Computed values

crystal; symmetry; case; theory; remark; result; measured
Cu1 Pt4; I4/m, no. 87; -; r2SCAN; -; "γ (most stable face and termination) 1.57 J/m^2; work function of the most stable termination of the lowest-energy surface 5.75 eV"; -
ordered Cs0.5Rb0.5Si; C2/c, no. 15; -; HSE06; -; computed Eg 1.89 eV; -
Ag2PtS3; C2/m; -; r2SCAN+rVV10; -; atomic volume 19.8 Å³ per atom; -
SrS2O7 (strontium pyrosulfate); Pa-3, no. 205; -; r2SCAN; -; atomic volume 19.6 Å³ per atom; -
La12OCl34; Pm; site: La5; an estimate of Ce³⁺'s light (PBEsol ΔSCF and a learned potential's force constants); -; "estimated ΔE_Stokes(Ce³⁺) 0.13 eV; estimated spectral width of each of the two luminescence bands of trivalent cerium at 300 K 141 meV"; -
CaHf4CN4; R-3m; (10-110) surface; r2SCAN; on (1 0 −1 10), N next to Ca, H to Ca and N; "dissociation barrier of adsorbed NH3 (r2SCAN) 0.68 eV; r²SCAN transition state energy for dissociative chemisorption of NH3 -0.22 eV"; -
O12 Sn1 V6; R-3, no. 148; -; r2SCAN; the magnetic order is undecided; magnetization M 0.53 μB per atom; -
monoclinic barium bismuth oxide; C2/m, no. 12; -; r2SCAN; -; "density 7.90 g/cc; signed distance to the hull of all other phases (positive above) -21 meV per atom; cohesion energy 4.56 eV/atom"; BaBiO3 (orthorhombic): density = 7.88 g/cm³
(001)-oriented Ca2 O2 Ru3 Zr4 surface; I4/mmm, no. 139; -; r2SCAN; -; surface formation energy 0.40 J/m^2; -
K3 Se4 V1; P2_12_12_1, no. 19; -; r2SCAN+rVV10; -; "density 3.25 g/cc; signed distance to the hull of all other phases (positive above) 55 meV per atom; cohesion energy 3.51 eV/atom"; -
HfTaSi; P-62m; -; r2SCAN; -; "density 12.26 g/cc; signed distance to the hull of all other phases (positive above) 100 meV per atom; cohesion energy 6.97 eV/atom; DOS at EF 0.89 per eV per atom"; -
V2O5 (vanadia); Pnma, no. 62; -; r2SCAN+D4; -; heat of formation -2.49 eV/atom; V2O5 (Pmmn): formation enthalpy = -373 kcal/mol (298 K)
Ti6RhGa; F4132; -; r2SCAN; -; atomic volume 15.9 Å³ per atom; -
Al3 Ru8 Sn2 V3; Pm-3m, no. 221; -; r2SCAN+rVV10; -; "modulus of rigidity 134 GPa; elastic modulus (E) 341 GPa"; -
PdAlTe2; I-42d; (102) surface; r2SCAN+rVV10; -; work function Φ 5.19 eV; -
Ga1 Ge3 Nb1 Ti1; C2, no. 5; -; r2SCAN; -; "modulus of rigidity 99 GPa; elastic modulus (E) 238 GPa"; -
N2 Nb1 Y1; P6_3/mmc, no. 194; -; HSEsol; -; heat of formation -1.70 eV/atom; -
Ge3 O12 Te2; R-3, no. 148; -; HSE06; -; computed Eg 4.09 eV; -
Al1 B3 Sn1 Ti3; P-6m2, no. 187; -; PBEsol; -; atomic volume 12.9 Å³ per atom; -
(100)-oriented Os1 S1 Te1 surface; P2_13, no. 198; -; r2SCAN; -; ionization energy 4.97 eV; -
CrFe2; P-3m1; -; r2SCAN; -; "density 7.91 g/cc; signed distance to the hull of all other phases (positive above) 190 meV per atom; cohesion energy 4.08 eV/atom; DOS at EF 0.81 per eV per atom"; -
GeS; Pnma; -; r2SCAN+rVV10; -; atomic volume 21.3 Å³ per atom; -
Al1 Au2 Re1 Si1; P4/nmm, no. 129; -; r2SCAN; -; magnetization M 0.00 μB per atom; -
Ag4 Au9 Ga2; P31m, no. 157; slab: large; r2SCAN; +0.90 eV on another face; COOH adsorption energy minus HCOO adsorption energy with the r2SCAN meta-GGA functional 0.29 eV; -